According to DFT-PBEsol, trigonal YBiO2S (space group P3m1, No. 156) (on the lattice of LaBiO2S) (remark: without LO-TO splitting) has a maximum zone-center phonon frequency (no LO-TO splitting) of 410 cm-1.

According to Stillinger-Weber (force field), orthorhombic ordered CdS0.4Te0.6 (space group Imm2, No. 44) (remark: without LO-TO splitting) has a maximum zone-center phonon frequency (no LO-TO splitting) of 353 cm-1.

According to DFT-PBEsol, tetragonal SrAlAgSn2 (space group I-4m2, No. 119) (remark: without LO-TO splitting) has a maximum zone-center phonon frequency (no LO-TO splitting) of 234 cm-1.

According to DFT-PBEsol, AlSb (-1% uniaxial strain along [111]) (remark: without LO-TO splitting) has a maximum zone-center phonon frequency (no LO-TO splitting) of 315 cm-1. In experiments on unstrained AlSb (F-43m), the highest zone-centre phonon is 319 cm⁻¹ (infrared reststrahlen reflectivity).

At the DFT-PBEsol level, tetragonal Na2LiSbSe4 (space group I-4, No. 82) (remark: doubtful: it relaxed to a cell whose proportions differ from the given one's by over 8%; without LO-TO splitting) shows a maximum zone-center phonon frequency (no LO-TO splitting) of 380 cm-1.

According to MACE-MPA-0 (machine-learned potential), tetragonal Mg4SnTe5 (space group I4/mmm, No. 139) (remark: without LO-TO splitting) has a maximum zone-center phonon frequency (no LO-TO splitting) of 181 cm-1.

At the DFT-PBEsol level, Fe5Pt (space group Cmmm) (remark: without LO-TO splitting) shows a maximum zone-center phonon frequency (no LO-TO splitting) of 303 cm-1.

According to DFT-r2SCAN, Sr2GeN2F2 (space group P-3m1) (remark: without LO-TO splitting) has a maximum zone-center phonon frequency (no LO-TO splitting) of 1013 cm-1.